At the HSE06+D3 level, rhombohedral antimony(III) telluride (R-3m) shows a single-crystal elastic constant C33 of 57.5 GPa, a single-crystal elastic constant C44 of 40.5 GPa and a single-crystal elastic constant C66 of 36.7 GPa.

At the revPBE+D3 level, copper shows a single-crystal elastic constant C33 of 227 GPa, a single-crystal elastic constant C44 of 114 GPa and a single-crystal elastic constant C66 of 114 GPa. In the lab, it shows a C44 of 75.4 GPa (cubic, single crystal, 298 K) and a C66 of 75.2 GPa (single crystal).

At the SCAN level, body-centered tetragonal indium shows a single-crystal elastic constant C33 of 45.0 GPa, a single-crystal elastic constant C44 of 0.7 GPa and a single-crystal elastic constant C66 of 9.3 GPa. In the lab, it shows a C33 of 44.4 GPa (single crystal, 293 K), a C44 of 6.55 GPa (single crystal, 293 K) and a C66 of 12 GPa (tetragonal, In type).

At the vdW-DF3-opt2 level, pyrite-type platinum diarsenide shows a single-crystal elastic constant C33 of 302 GPa, a single-crystal elastic constant C44 of 69.8 GPa and a single-crystal elastic constant C66 of 69.8 GPa.

At the revPBE level, Mg<sub>10</sub>Si<sub>3</sub>O<sub>14</sub>(OH)<sub>4</sub> (Pnn2) shows a single-crystal elastic constant C33 of 245 GPa, a single-crystal elastic constant C44 of 74.0 GPa and a single-crystal elastic constant C66 of 72.9 GPa.

At the optB86b-vdW level, cadmium antimonide (Pbca) shows a single-crystal elastic constant C33 of 68.4 GPa, a single-crystal elastic constant C44 of 11.8 GPa and a single-crystal elastic constant C66 of 19.3 GPa.

According to revPBE, spinel ZFO (Fd-3m) has a single-crystal elastic constant C33 of 198 GPa, a single-crystal elastic constant C44 of 75.2 GPa and a single-crystal elastic constant C66 of 75.2 GPa. Measurements on it find a C44 of 75.9 GPa (single crystal, 0 K, ultrasound velocity).

At the DFT-PBE level, corundum-type vanadium(III) oxide shows a single-crystal elastic constant C33 of 344 GPa, a single-crystal elastic constant C44 of 131 GPa and a single-crystal elastic constant C66 of 84.0 GPa. Measurements on V2O3 (R-3c) find a C33 of 336 GPa (high-temperature metallic phase, 273 K) and a C44 of 80 GPa (high-temperature metallic phase, 273 K).

At the optB86b-vdW level, magnesite (magnesium carbonate) shows a single-crystal elastic constant C33 of 150 GPa, a single-crystal elastic constant C44 of 56.2 GPa and a single-crystal elastic constant C66 of 91.5 GPa. Experimentally, it has a C33 of 156 GPa (ultrasonic), a C44 of 59.7 GPa (Brillouin spectroscopy) and a C66 of 93 GPa (Brillouin scattering).

At the vdW-DF-cx level, beryllium (P6<sub>3</sub>/mmc) shows a single-crystal elastic constant C33 of 362 GPa, a single-crystal elastic constant C44 of 163 GPa and a single-crystal elastic constant C66 of 140 GPa. In experiments on it, the C33 is 336.4 GPa (hcp, single crystal), the C44 is 163 GPa (hexagonal, single crystal, 298 K, adiabatic) and the C66 is 132.8 GPa.

At the vdW-DF2 level, nickel(II) oxide (Fm-3m) shows a single-crystal elastic constant C33 of 280 GPa, a single-crystal elastic constant C44 of 67.6 GPa and a single-crystal elastic constant C66 of 67.6 GPa. Experiment gives it a C44 of 109.5 GPa (single crystal, 300 K, smoothed values from one set of single-crystal measurements).

At the vdW-DF2 level, nickel(II) orthosilicate spinel shows a single-crystal elastic constant C33 of 289 GPa, a single-crystal elastic constant C44 of 84.2 GPa and a single-crystal elastic constant C66 of 84.2 GPa. Experimentally, it has a C44 of 106 GPa (single crystal, 293 K, Brillouin spectroscopy).